MnFe2Pd4Ni5 (space group Pmm2) by DFT (r2SCAN) → DOS near E_F (about ±0.4 eV) 0.550 states/eV per atom, near-E_F spin polarization -49.75 %, maximum local spin moment 3.772 Bohr magnetons
Ni8GeSi7 (space group Pm), -1.5% biaxial strain in the (100) plane by DFT-PBEsol → DOS near E_F (about ±0.4 eV) 0.263 states/eV per atom, ΔE vs. the undeformed cell 4.782 meV/atom, avg. in-plane stress (+ = tension) -4.293 GPa
MnCoPt (space group I4mm, #107) by DFT-PBEsol (remark: doubtful) → DOS near E_F (about ±0.4 eV) 1.196 states/eV per atom
Ba10InAl10Sb (space group Pmm2) by DFT-PBE → DOS near E_F (about ±0.4 eV) 0.498 states/eV per atom
Ti2TaNi2Al11 (space group P4mm), +3% biaxial strain in the (100) plane by DFT-PBEsol → DOS near E_F (about ±0.4 eV) 0.428 states/eV per atom
TiV4Si3 (space group I4/mcm, #140), (001)-plane biaxial strain: -1.2% by DFT (LDA) (remark: doubtful: the average over energy may be far from the value at the Fermi level itself, and can even change the other way) → DOS near E_F (about ±0.4 eV) 0.800 states/eV per atom
ordered WGe0.5Si1.5 (space group Cmmm, #65) by DFT (r2SCAN) → DOS near E_F (about ±0.4 eV) 0.123 states/eV per atom
NbMo2ReS8 (space group P3m1), -1.5% biaxial strain in the (0001) plane by r2SCAN+rVV10 → DOS near E_F (about ±0.4 eV) 0.332 states/eV per atom, near-E_F spin polarization 27.00 %
MoAl5 (space group R-3c) by DFT (r2SCAN) → DOS near E_F (about ±0.4 eV) 0.241 states/eV per atom
SnZnO2 (space group P4mm) by DFT-PBE → DOS near E_F (about ±0.4 eV) 0.103 states/eV per atom
ordered Hf0.5Zr0.5NbO4 (space group Pmm2, #25) by DFT-PBE (remark: doubtful) → DOS near E_F (about ±0.4 eV) 0.611 states/eV per atom
MnFeNi6 (space group Cmmm, #65) by DFT-PBE → DOS near E_F (about ±0.4 eV) 0.811 states/eV per atom, near-E_F spin polarization -20.35 %, maximum local spin moment 3.212 Bohr magnetons
α-Ti3C2Si, (0001)-plane biaxial strain: +0.8% by DFT-PBE → DOS near E_F (about ±0.4 eV) 0.316 states/eV per atom, ΔE vs. the undeformed cell 1.376 meV/atom, avg. in-plane stress (+ = tension) 3.096 GPa
ordered In0.5Ga0.5Te0.5Se0.5 (space group P2/m, #10) by DFT-PBE → DOS near E_F (about ±0.4 eV) 0.391 states/eV per atom
Mn2FeTe3 (space group R-3c, #167), (0001)-plane biaxial strain: +1.5% by DFT-PBEsol (remark: doubtful) → DOS near E_F (about ±0.4 eV) 1.062 states/eV per atom, near-E_F spin polarization -38.52 %, ΔE vs. the undeformed cell 2.360 meV/atom
ZrFe6Ge6 (space group P6/mmm) by DFT-PBEsol → DOS near E_F (about ±0.4 eV) 0.890 states/eV per atom, near-E_F spin polarization -22.10 %, maximum local spin moment 1.892 Bohr magnetons; vs measured: ordered moment 1.96 μB (for Fe, 2 K, powder neutron diffraction)
spinel FeCr2S4 (space group Fd-3m), at 10 GPa by DFT-PBEsol (remark: doubtful: the average over energy may be far from the value at the Fermi level itself, and can even change the other way) → DOS near E_F (about ±0.4 eV) 0.546 states/eV per atom, near-E_F spin polarization 71.44 %
AuCuSn2 (space group R-3, #148), (0001)-plane biaxial strain: -1% by DFT (LDA) → DOS near E_F (about ±0.4 eV) 0.319 states/eV per atom, ΔE vs. the undeformed cell 2.101 meV/atom, avg. in-plane stress (+ = tension) -1.607 GPa
Ru4Rh2CoNiAl8 (space group Cmmm, #65) by DFT (r2SCAN) → DOS near E_F (about ±0.4 eV) 0.394 states/eV per atom
Fe5CoB6 (space group Amm2, #38), (100)-plane biaxial strain: +1.2% by WC → DOS near E_F (about ±0.4 eV) 0.720 states/eV per atom, near-E_F spin polarization -41.01 %, maximum local spin moment 1.591 Bohr magnetons
TiRu3O8 (space group C2/m, #12), -3% [001] uniaxial strain by DFT (r2SCAN) → DOS near E_F (about ±0.4 eV) 0.627 states/eV per atom, ΔE vs. the undeformed cell 3.464 meV/atom, axial stress under uniaxial loading (tensile positive) -3.282 GPa
AlB5As6 (space group Amm2, #38), external pressure of 2 GPa by r2SCAN+rVV10 (remark: doubtful) → DOS near E_F (about ±0.4 eV) 0.077 states/eV per atom
Ni2SnBi (space group P-6m2, #187), external pressure of 16 GPa by TPSS → DOS near E_F (about ±0.4 eV) 0.463 states/eV per atom
Ir5Co3Al8 (space group Amm2, #38) by DFT-PBE → DOS near E_F (about ±0.4 eV) 0.297 states/eV per atom
Ti4Se5Te3 (space group Pm) by PBE+D3(BJ) → DOS near E_F (about ±0.4 eV) 0.611 states/eV per atom
NbMo (space group R-3m, #166) by WC → DOS near E_F (about ±0.4 eV) 0.657 states/eV per atom
Ba3Mg2Hf3As10 (space group Amm2, #38), lattice parameters set to Ba3Mg2Hf3Sb10 values by revPBE → DOS near E_F (about ±0.4 eV) 0.380 states/eV per atom
NbMoTiVO8 (space group Cm) by DFT-PBE (remark: doubtful) → DOS near E_F (about ±0.4 eV) 0.431 states/eV per atom, near-E_F spin polarization 22.90 %, maximum local spin moment 1.224 Bohr magnetons
Ba3RhNbO7 (space group I4mm, #107), +2.4% biaxial strain in (100), no Poisson relaxation by DFT-PBEsol (remark: doubtful) → DOS near E_F (about ±0.4 eV) 0.236 states/eV per atom
Mg14CuMnO16 (space group P4/mmm), -1.6% biaxial strain in the (001) plane by DFT-PBEsol → DOS near E_F (about ±0.4 eV) 0.111 states/eV per atom, near-E_F spin polarization 26.60 %, maximum local spin moment 3.998 Bohr magnetons
TiTaC2 (space group P4/mmm, #123) by DFT-PBEsol → DOS near E_F (about ±0.4 eV) 0.290 states/eV per atom, total-energy difference E − E(ordered R-3m) -7.505 meV/atom
Pt2Hg2O7 (space group Fd-3m) by DFT-PBE (remark: doubtful) → DOS near E_F (about ±0.4 eV) 0.501 states/eV per atom